Simulation summary

r2SCANh gives PbCd₃S₄ [Cm, No. 8] (+3% biaxial (100) strain at constant perpendicular cell length) a calculated E_g (direct) of 2.516 eV.
WC predicts that chalcopyrite silver aluminum diselenide has a calculated E_g (direct) of 1.066 eV. Experiment gives AgAlSe2 (I-42d) a band gap of 2.5 eV.
DFT (r2SCAN) gives Cu₂CdGeS₂Se₂ [Fmm2, No. 42] a calculated E_g (direct) of 0.482 eV.
LC-ωPBE gives RbK₃Na₂As₂ [P3m1, No. 156] a calculated E_g (direct) of 4.811 eV.